When AuGaTeSe (P4mm, No. 99) is calculated with SevenNet-l3i5 (machine-learned potential), the volume is 23.6 Å³ per atom.
We ran r2SCAN on BaPdRhGe2 (F222) (F222 order) and found that its volume is 22.0 Å³ per atom.
We ran r2SCAN on ZnHg5S2Te4 (P3m1) and found that its volume is 31.1 Å³ per atom.
We ran GAM on LiCuAg₃Zn₄ (Imm2, No. 44) and found that its volume is 16.2 Å³ per atom.
We ran r2SCAN+SOC on TiCoPtCu (Pmmm, No. 47) (at a pressure of 6 GPa) and found that its volume is 12.5 Å³ per atom.
We ran SevenNet-l3i5 (machine-learned potential) on Mg₄SnSe₅ (R-3m, No. 166) and found that its volume is 22.3 Å³ per atom.
When MoIr (Pnma, No. 62) is calculated with PET-OMAD-S (machine-learned potential), the volume is 14.5 Å³ per atom. Experiment gives MoIr (Pmma) a volume of 14.64 Å³/atom (diffraction).
When Ti3MoN4 (R-3m) (+1% biaxial strain in the (0001) plane) is calculated with PBEsol, the volume is 9.5 Å³ per atom.
When WNi3 (Pm-3n) is calculated with HSE06, the volume is 11.7 Å³ per atom.
When SrB₆ (Pm-3m, No. 221) (-2.25% axial strain in the [110] direction) is calculated with r2SCAN, the volume is 10.4 Å³ per atom.
When KIrTe2 (R-3m) is calculated with r2SCAN, the volume is 28.2 Å³ per atom.
We ran r2SCAN+D3(BJ) on O (P4₁2₁2, No. 92) and found that its volume is 18.2 Å³ per atom.
When C₂H₃AgClN (P2₁/m, No. 11) (at a pressure of 4.5 GPa) is calculated with SevenNet-l3i5+D3(BJ) (machine-learned potential), the volume is 10.9 Å³ per atom.
We ran r2SCAN on β1-K₂UF₆ and found that its volume is 15.3 Å³ per atom. Experimentally, K2UF6 (P-62m) has a volume of 15.49 Å³/atom (diffraction).
We ran r2SCAN+rVV10 on Sc₂MgGeO₅ (P3m1, No. 156) and found that its volume is 12.0 Å³ per atom.
When UPO (P4/nmm, No. 129) is calculated with HSE06 (remark: doubtful), the volume is 15.3 Å³ per atom.
We ran r2SCAN on B-Ta2O5 (C2/c) (-1% biaxial strain in the (100) plane) and found that its volume is 11.9 Å³ per atom. In the lab, unstrained Ta2O5 (Pmmm) shows a volume of 12.73 Å³/atom (diffraction).
When Ge₃O₄ (Pbam, No. 55) is calculated with r2SCAN, the volume is 13.0 Å³ per atom.
When Cd3Hg2S5 (Imm2) (+1.5% biaxial strain in the (001) plane) is calculated with CHGNet 0.3.0+D3(BJ) (machine-learned potential), the volume is 25.7 Å³ per atom.
We ran r2SCAN+rVV10 on MoSn₂S₂Se₄ (C2/m, No. 12) and found that its volume is 24.0 Å³ per atom.
We ran PBEsol on Ta₄ReWMnV (Pmm2, No. 25) and found that its volume is 15.5 Å³ per atom.
When TiNi₆Si (P4/mmm, No. 123) is calculated with PBEsol, the volume is 10.8 Å³ per atom.
When CaMg₂P₂ (I4/mmm, No. 139) is calculated with HSE06, the volume is 21.3 Å³ per atom.
When TiPt₂Se₅Te (Cm, No. 8) is calculated with r2SCAN+rVV10, the volume is 23.5 Å³ per atom.
When Pd2AgCu3 (Fddd) is calculated with PBEsol, the volume is 13.4 Å³ per atom.
When Ga₂TeSe (Ima2, No. 46) is calculated with HSE06, the volume is 26.0 Å³ per atom.
We ran PBEsol on CsKCu₂C₄ (P4/mmm, No. 123) and found that its volume is 25.3 Å³ per atom.
When Cd₅Pb₃S₇Te (Cm, No. 8) is calculated with MACE-MPA-0 (machine-learned potential), the volume is 30.0 Å³ per atom.
When GaTaO₄ (P1, No. 1) is calculated with HSE06, the volume is 10.8 Å³ per atom.
When CsTlNaYCl₆ (F-43m, No. 216) is calculated with PET-OMAD-S (machine-learned potential), the volume is 29.4 Å³ per atom.
We ran r2SCAN on Pd3In (Pm-3m) (+1.6% uniaxial strain along [111]) and found that its volume is 16.2 Å³ per atom.
When CuB2SiO6 (R-3) is calculated with r2SCAN, the volume is 8.2 Å³ per atom.